Formula; Space group; Case; measured; Theory; Remark; Result
cubic Co7Zr4Ge6; Im-3m, no. 229; -; -; r²SCAN; -; lattice constant a 7.825 Å
tetragonal Ni4YSb2; P42/mnm, no. 136; -; -; HSE06; doubtful: it includes the strain energy of another functional's geometry; energy of formation -0.47 eV/atom
MoCoNiSi3; Pm; -; -; SCAN+rVV10; doubtful: it includes the strain energy of another functional's geometry; energy of formation -0.28 eV/atom
monoclinic ZrHfPbBaO6; Cm, no. 8; -; -; PBEsol; -; "hole mass (harmonic mean over directions) 1.136 m_e; highest zone-centre vibration of the computed cell 803.5 cm⁻¹"
cubic TaLi3O4; I-43m, no. 217; neutral vacant Li site (Va_{Li}), 32 atoms per supercell, pure elements as reference; -; PBEsol; -; defect formation energy 5.04 eV
rhombohedral HfSrO3; R-3, no. 148; -; -; r²SCAN; -; "lattice constant a 5.634 Å; lattice constant c 16.08 Å"
cubic TiZrBa2O6; Fm-3m, no. 225; neutral Cu interstitial (Cu_{i}), 30-atom simulation cell; undoped TiZrBa2O6 (alloy, Pm-3m): band gap = 3.3 eV (diffuse reflectance); HSE06; doubtful: a missing or small moment may come from starting with too little spin, or none; "theoretical widest gap near the Fermi level 2.908 eV; theoretical gap between filled and empty levels 0.000 eV"
Heusler TiPd2Al; Fm-3m; (110) surface, 19.7 Å film; -; HSE06; -; density of states within about 0.2 eV of the Fermi level 0.507 states/eV per atom
hexagonal B6P5N; P-62m, no. 189; -; -; GFN1-xTB (tight binding); -; mean electron mass 0.23 m_e
rhombohedral AlIn3Zn2O8; R-3m, no. 166; neutral interstitial O (O_{i}), 28 atoms per supercell, pure elements as reference; -; r2SCAN+D4; -; defect formation energy 1.65 eV
Ni3Sb; Pm-3n; neutral N interstitial, 32-atom cell; -; r²SCAN; -; largest shift of a host atom 0.404 Å
paramontroseite VO2; -; -; -; r²SCAN; -; "density of states within about 0.4 eV of the Fermi level 0.415 states/eV per atom; spin polarisation near the Fermi level 99.93 %; largest spin moment on one atom 0.920 μB"
monoclinic ZnLiNaO2(100) surface; C2/m, no. 12; d_slab = 5.3 Å; -; r2SCAN+D3(BJ); -; surface energy 0.74 J/m2
rhombohedral CuAg6; R-3, no. 148; neutral N interstitial (N_{i}), Cu-rich limit, 28-atom supercell; -; r²SCAN; -; defect formation energy 2.66 eV
trigonal Sn6GeSi5; P3m1, no. 156; -; -; r²SCAN; -; "lattice constant a 4.238 Å; lattice constant c 21.15 Å"
TiMoSe4; Cm; neutral Se-on-Mo antisite, 36-atom cell; -; vdW-DF-cx; -; density of states within about 0.4 eV of the Fermi level 0.489 states/eV per atom
orthorhombic NbTaLi2O6; Pmm2, no. 25; neutral Nb-on-Ta antisite defect (Nb_{Ta}), 40 atoms per supercell, pure elements as reference; -; SevenNet-l3i5 (machine-learned potential); -; defect formation energy 1.11 eV
cubic Co2TiGe; Fm-3m, no. 225; -; a = 5.807 Å; PBEsol; -; "lattice constant a 5.765 Å; density 8.261 g/cm³; mean distance to the nearest neighbour 2.497 Å; shortest distance between two atoms 2.497 Å"
InAl4N2P3; R3m; (11-20) surface, 5.5 Å film; -; r2SCAN+rVV10; -; electron affinity 4.39 eV
cubic Rh3IrV12; Fm-3, no. 202; -; -; r²SCAN; -; "density 8.591 g/cm³; mean distance to the nearest neighbour 2.447 Å; lattice constant a 9.509 Å; mean distance from Ir to its 12 nearest neighbours 2.656 Å; mean distance from Rh to its 12 nearest neighbours 2.659 Å"
rhombohedral CeC3O6H3; R3m, no. 160; neutral interstitial H (H_{i}), 26-atom simulation cell; -; r2SCAN+SOC; -; "density of states within about 0.4 eV of the Fermi level 0.146 states/eV per atom; net spin moment of the cell 0.961 μB; largest spin moment on one atom 0.544 μB; largest orbital moment on one atom, in size 0.170 μB"
monoclinic FeSnMgF6; C2, no. 5; -; -; PET-OMat-S (machine-learned potential); -; "shear modulus (Hill average) 24.37 GPa; Young's modulus (Hill average) 64.06 GPa; Poisson's ratio (Hill average) 0.314; longitudinal speed of sound in a polycrystal 4.783 km/s; transverse speed of sound in a polycrystal 2.490 km/s; elastic Debye temperature 338.8 K"
tetragonal PtZr2Mg; P4mm, no. 99; -; -; HSE06; -; theoretical band gap 0.00 eV
trigonal AlCo2Si2; P-3m1, no. 164; substitutional Cr impurity at the Al site (Cr_{Al}), on 1 of 6 sublattice sites; -; r²SCAN; -; "density of states within about 0.4 eV of the Fermi level 0.413 states/eV per atom; spin polarisation near the Fermi level 15.29 %; net spin moment of the cell 3.146 μB; largest spin moment on one atom 2.695 μB"
Ca2Pt2In3Sn; Cm; Zr substituting for Ca (next to 8 In, 3 Pt and 2 Sn), 1 in 8; -; HSE06; -; density of states within about 0.4 eV of the Fermi level 0.304 states/eV per atom
orthorhombic Rh3Ta2(010) surface; Fdd2, no. 43; d_slab = 9.8 Å; -; HSE12s; doubtful: it includes the strain energy of another functional's geometry; surface energy 2.93 J/m2
Pd4Au3In2; C2/m; -; -; AM05; doubtful: it includes the strain energy of another functional's geometry; energy of formation -0.36 eV/atom
orthorhombic NiCo5Mn2; Cmmm, no. 65; substitutional Cu impurity at the Mn site (Cu_{Mn}), on 1 of 8 sublattice sites; -; r²SCAN; -; "density of states within about 0.4 eV of the Fermi level 0.922 states/eV per atom; spin polarisation near the Fermi level -40.30 %; net spin moment of the cell 59.27 μB; largest spin moment on one atom 3.253 μB"
monoclinic TaAt4; C2/m, no. 12; substitutional Te impurity at the At site (Te_{At}) (site 3 of 3), on 1 of 24 sublattice sites; -; rVV10; -; theoretical gap between filled and empty levels 0.000 eV
rhombohedral Au3NiAs8; R-3, no. 148; -; -; r²SCAN; -; "lattice constant a 8.657 Å; lattice constant c 10.59 Å"
tetragonal InIrO4; I41md, no. 109; -; -; MACE-MPA-0 (machine-learned potential); -; volume 12.2 Å³/atom
tetragonal ordered Zr0.5Hf0.5O2; I41/a, no. 88; -; -; HSE06; -; theoretical band gap 5.73 eV